{"compound": "TaSbO5", "space_group": "Cmmm", "method": "DFT-PBEsol", "remark": "without LO-TO splitting", "highest zone-center phonon frequency [cm⁻¹]": 1013}
{"compound": "CuPt-ordered In2PAs", "system": "uniaxially strained by +1% along [0001], zero transverse strain", "method": "GFN1-xTB (tight binding)", "remark": "without LO-TO splitting", "highest zone-center phonon frequency [cm⁻¹]": 322}
{"compound": "CuPt-ordered InGaP2", "space_group": "R3m", "method": "DFT-PBE", "remark": "without LO-TO splitting", "highest zone-center phonon frequency [cm⁻¹]": 338, "measured": "InGaP2 (alloy, F-43m): highest zone-centre phonon = 372 cm⁻¹ (infrared transmission)"}
{"compound": "Ga4P3As", "space_group": "Amm2", "system": "at 1.5 GPa", "method": "DFT-PBE", "remark": "without LO-TO splitting", "highest zone-center phonon frequency [cm⁻¹]": 352}
{"compound": "zincblende boron phosphide", "system": "+1.5% equibiaxial strain in (001)", "method": "DFT-PBE", "remark": "without LO-TO splitting", "highest zone-center phonon frequency [cm⁻¹]": 783, "measured": "unstrained BP (zinc blende, F-43m): highest zone-centre phonon = 794 cm⁻¹ (300 K, Raman scattering)"}
{"compound": "HgZn3S3Se", "space_group": "P3m1", "method": "Stillinger-Weber (force field)", "remark": "without LO-TO splitting", "highest zone-center phonon frequency [cm⁻¹]": 453}
{"compound": "MoAsBr", "space_group": "R3m", "system": "at 1 GPa", "method": "PET-MAD-S 1.6+D3(BJ) (machine-learned potential)", "remark": "without LO-TO splitting", "highest zone-center phonon frequency [cm⁻¹]": 319}
{"compound": "rocksalt lead selenide", "space_group": "Fm-3m", "system": "ε_[110] = +3%, uniaxial", "method": "DFT (LDA)", "remark": "without LO-TO splitting", "highest zone-center phonon frequency [cm⁻¹]": 55, "measured": "unstrained PbSe (Fm-3m): zone-centre TO phonon = 44 cm⁻¹ (300 K)"}
{"compound": "PZT 50/50", "space_group": "Pmm2", "method": "DFT-PBE", "remark": "without LO-TO splitting", "highest zone-center phonon frequency [cm⁻¹]": 718}
{"compound": "MnIrCoNi5", "space_group": "Pmmm", "method": "SevenNet-0 (machine-learned potential)", "remark": "without LO-TO splitting", "highest zone-center phonon frequency [cm⁻¹]": 259}
{"compound": "tantalum phosphide", "space_group": "P-6m2", "system": "+2.4% biaxial strain parallel to (0001), zero out-of-plane strain", "method": "DFT (LDA)", "remark": "without LO-TO splitting", "highest zone-center phonon frequency [cm⁻¹]": 353, "measured": "unstrained TaP (non-centrosymmetric body-centred tetragonal (NbAs type), I41md): highest zone-centre phonon = 410.9 cm⁻¹ (single crystal, 300 K, polarized micro-Raman)"}
{"compound": "TaV2N3", "space_group": "P-6m2", "method": "MACE-MPA-0 (machine-learned potential)", "remark": "without LO-TO splitting", "highest zone-center phonon frequency [cm⁻¹]": 422}
{"compound": "W2MoO9", "space_group": "Cmmm", "method": "DFT (LDA)", "remark": "without LO-TO splitting", "highest zone-center phonon frequency [cm⁻¹]": 1002}
{"compound": "CsRbI2", "space_group": "P-3m1", "system": "lattice fixed to that of CsRbBr2", "method": "MACE-MPA-0 (machine-learned potential)", "remark": "without LO-TO splitting", "highest zone-center phonon frequency [cm⁻¹]": 95}
{"compound": "VBGe2", "space_group": "R3m", "method": "PET-MAD-S 1.6 (machine-learned potential)", "remark": "without LO-TO splitting", "highest zone-center phonon frequency [cm⁻¹]": 482}
{"compound": "InGaBi2", "space_group": "R-3m", "method": "PET-MAD-S 1.6 (machine-learned potential)", "remark": "without LO-TO splitting", "highest zone-center phonon frequency [cm⁻¹]": 104}